Calculated properties

compound	space group	case	theory	remark	result	lab value
ordered Mg0.5Cd0.5Se	P4/mmm	-	r2SCAN	-	a-axis length 3.956 Å; lattice constant c 5.602 Å; density ρ 5.582 g/cm3; mean nearest-neighbor separation 2.797 Å	-
ZrPt2Ge3	Pm	-	r2SCAN	doubtful: two programs disagree under PBEsol	a-axis length 4.609 Å; lattice constant c 6.105 Å; lattice parameter β (conventional cell) 91.79 deg	-
YGe3	Cmcm	-	PBEsol	-	a-axis length 3.990 Å; unit cell dimension b 20.71 Å; lattice constant c 3.876 Å; density ρ 6.362 g/cm3; mean nearest-neighbor separation 2.603 Å; shortest bond length from Y to its first coordination sphere 2.920 Å	-
chalcopyrite zinc tin nitride	-	-	r2SCAN	-	a-axis length 4.746 Å; lattice constant c 9.575 Å; density ρ 6.533 g/cm3; mean nearest-neighbor separation 2.057 Å	-
Hf2Si3C4Ge	R3m	at a pressure of 6 GPa	r2SCAN	-	a-axis length 3.374 Å; density ρ 6.732 g/cm3; mean nearest-neighbor separation 1.975 Å; mean distance between the hafnium site and the 4 closest atoms 2.118 Å	-
Zn3Al2S5Se	R3	(0001) in-plane biaxial strain of -1%	r2SCAN	-	a-axis length 6.571 Å; lattice constant c 18.47 Å; density ρ 3.530 g/cm3; mean nearest-neighbor separation 2.295 Å; shortest bond length from S to its first coordination sphere 2.260 Å; longest S bond length in the first coordination shell 2.380 Å	-
Nb5Re	P4/mmm	-	r2SCAN	-	a-axis length 3.241 Å; lattice constant c 9.916 Å; density ρ 10.38 g/cm3; mean nearest-neighbor separation 2.804 Å; average distance from Re to its 8 nearest neighbors 2.778 Å	-
Rb2PtSe2	Immm	+1.2% biaxial strain in the (100) plane	r2SCAN	-	a-axis length 3.781 Å; unit cell dimension b 7.731 Å; lattice constant c 10.30 Å; density ρ 5.781 g/cm3; mean nearest-neighbor separation 2.904 Å; shortest bond length from Pt to its first coordination sphere 2.498 Å	-
ordered MgBr0.5I1.5	Pm	uniaxial strain ε = +3% along [010]	HSE06+D3	-	a-axis length 6.926 Å; unit cell dimension b 4.207 Å; lattice constant c 6.988 Å; density ρ 4.153 g/cm3; mean nearest-neighbor separation 2.791 Å; shortest bond length from Mg to its first coordination sphere 2.676 Å	-
AlBN2	Pmn21	at a pressure of 16 GPa	r2SCAN	-	a-axis length 2.772 Å; unit cell dimension b 4.967 Å; lattice constant c 4.406 Å; density ρ 3.603 g/cm3; mean nearest-neighbor separation 1.612 Å; shortest bond length from N to its first coordination sphere 1.529 Å	-
MgCN2	R-3m	-2% biaxial strain in the (0001) plane	r2SCAN	-	a-axis length 3.199 Å; lattice constant c 14.21 Å; density ρ 2.545 g/cm3; mean nearest-neighbor separation 1.460 Å; shortest bond length from C to its first coordination sphere 1.221 Å; longest C bond length in the first coordination shell 1.221 Å	unstrained MgCN2 (R-3m): a = 3.273, c = 14.128 Å (powder X-ray diffraction)
AgGaCl3Br	P1	-	r2SCAN	-	a-axis length 5.863 Å; unit cell dimension b 5.883 Å; lattice constant c 6.554 Å; density ρ 3.354 g/cm3; mean nearest-neighbor separation 2.286 Å	-
MgCdCu4O6	Pmm2	-	PBEsol	-	a-axis length 3.986 Å; unit cell dimension b 9.703 Å; density ρ 6.270 g/cm3	-
NbOClBr2	C2	-	r2SCAN+D3(BJ)	-	a-axis length 13.01 Å; unit cell dimension b 3.897 Å; lattice constant c 11.25 Å; density ρ 3.998 g/cm3; mean nearest-neighbor separation 2.196 Å; lattice parameter β (conventional cell) 117.6 deg	-
gallium monoxide	Imm2	-	r2SCAN	-	a-axis length 3.082 Å; unit cell dimension b 8.151 Å; lattice constant c 4.870 Å; density ρ 4.653 g/cm3; mean nearest-neighbor separation 1.891 Å; shortest bond length from O to its first coordination sphere 1.891 Å	-
Ta2Nb2AsN3	Pmm2	(001) in-plane biaxial strain of +1.6%	r2SCAN	-	a-axis length 3.032 Å; unit cell dimension b 3.080 Å; lattice constant c 10.86 Å; density ρ 10.88 g/cm3; mean nearest-neighbor separation 2.318 Å; shortest bond length from N to its first coordination sphere 2.278 Å	-
Y2C electride	R-3m	-	r2SCAN	-	a-axis length 3.617 Å; lattice constant c 18.40 Å; density ρ 4.536 g/cm3; mean nearest-neighbor separation 2.486 Å; shortest Y–X distance (X any atom) 2.486 Å	a = 3.617, c = 17.96 Å (anti-CdCl2 type)
MgZrIrCo	F-43m	-	r2SCAN	-	a-axis length 6.279 Å; density ρ 9.840 g/cm3; mean nearest-neighbor separation 2.719 Å; shortest bond length from Zr to its first coordination sphere 2.719 Å; longest Zr bond length in the first coordination shell 2.719 Å	-
ordered Sn0.25Ge0.125Si0.625	P3m1	(0001) in-plane biaxial strain of +1.6%	r2SCAN	-	a-axis length 4.116 Å; lattice constant c 13.37 Å; density ρ 3.812 g/cm3; mean nearest-neighbor separation 2.469 Å; shortest bond length from Ge to its first coordination sphere 2.420 Å; longest Ge bond length in the first coordination shell 2.496 Å	-
rhombohedral Al4C3	R-3m	-3% uniaxial strain along [1-100]	r2SCAN	-	a-axis length 3.269 Å; lattice constant c 24.99 Å; density ρ 3.040 g/cm3; mean nearest-neighbor separation 1.946 Å; shortest bond length from C to its first coordination sphere 1.914 Å; longest C bond length in the first coordination shell 2.176 Å	unstrained Al4C3 (R-3m): a = 3.33, c = 24.89 Å (X-ray diffraction), density = 2.99 g/cm³ (specific gravity)
beta-strontium disilicide	I41/amd	-	r2SCAN	-	a-axis length 4.446 Å; lattice constant c 13.82 Å; density ρ 3.496 g/cm3; mean nearest-neighbor separation 2.611 Å; shortest Sr–X distance (X any atom) 3.195 Å	a = 4.438, c = 13.83 Å (α-ThSi2 type), density = 3.51 g/cm³ (α-ThSi2 type, high-pressure high-temperature synthesised form, X-ray diffraction)
tin disulfide	I-42d	-	r2SCAN	-	a-axis length 5.897 Å; lattice constant c 9.933 Å; density ρ 3.515 g/cm3; mean nearest-neighbor separation 2.409 Å; average distance from Sn to its 4 nearest neighbors 2.409 Å	SnS2 (P-3m1): density = 4.5 g/cm³ (288 to 298 K)
Pb2CdSn2S5	R-3m	-	r2SCAN	-	a-axis length 4.113 Å; lattice constant c 50.18 Å; density ρ 6.264 g/cm3; mean nearest-neighbor separation 2.885 Å; shortest bond length from Sn to its first coordination sphere 2.898 Å; longest Sn bond length in the first coordination shell 2.912 Å	-
La3TaO7	C2221	-	PBEsol	-	a-axis length 7.667 Å; unit cell dimension b 10.98 Å; lattice constant c 7.779 Å; density ρ 7.194 g/cm3; mean nearest-neighbor separation 2.151 Å	-
In3Al3As5Sb	Cm	-	r2SCAN	-	a-axis length 13.93 Å; unit cell dimension b 4.223 Å; lattice constant c 11.96 Å; density ρ 4.806 g/cm3; mean nearest-neighbor separation 2.532 Å; lattice parameter β (conventional cell) 115.2 deg	-
Zn2PAt	I-42d	-	r2SCAN	-	a-axis length 6.052 Å; lattice constant c 11.69 Å; density ρ 5.767 g/cm3; mean nearest-neighbor separation 2.465 Å	-
Hf2S4Br3Cl	P1	-	r2SCAN+D3(BJ)	-	a-axis length 6.614 Å; unit cell dimension b 6.787 Å; lattice constant c 7.124 Å; density ρ 4.965 g/cm3; mean nearest-neighbor separation 2.400 Å	-
ZrO2	P42/nmc	+1% uniaxial strain along [001]	r2SCAN	-	a-axis length 3.598 Å; lattice constant c 5.280 Å; density ρ 5.988 g/cm3; mean nearest-neighbor separation 2.070 Å; shortest bond length from O to its first coordination sphere 2.070 Å; longest O bond length in the first coordination shell 2.070 Å	unstrained ZrO2 (P42/nmc): a = 3.599, c = 5.159 Å (powder X-ray diffraction); unstrained ZrO2 (tetragonal, P42/nmc): density = 6.1 g/cm³ (theoretical density)
BeZn3S4	I-42m	-	HSE06	-	a-axis length 5.285 Å; lattice constant c 10.53 Å; density ρ 3.766 g/cm3; mean nearest-neighbor separation 2.208 Å	-
Cr3WSb8	P422	(110) in-plane biaxial strain of -1.2%	r2SCAN	-	a-axis length 6.606 Å; lattice constant c 5.907 Å; density ρ 8.465 g/cm3; mean nearest-neighbor separation 2.861 Å; shortest bond length from Cr to its first coordination sphere 2.876 Å; longest Cr bond length in the first coordination shell 2.973 Å	-
rock-salt sodium bromide	Fm-3m	-	PBEsol	-	a-axis length 5.928 Å; density ρ 3.280 g/cm3; mean nearest-neighbor separation 2.964 Å; shortest bond length from Na to its first coordination sphere 2.964 Å; longest Na bond length in the first coordination shell 2.964 Å	a = 5.96 Å (cubic, single crystal), density = 3.2 g/cm³ (NaCl structure)
Ni4SnSiO8	F-43m	at a pressure of 8 GPa	HSE06	-	a-axis length 8.203 Å; density ρ 6.132 g/cm3; mean nearest-neighbor separation 1.844 Å; shortest bond length from Ni to its first coordination sphere 1.985 Å; longest Ni bond length in the first coordination shell 2.110 Å; volumetric change -3.723 %	-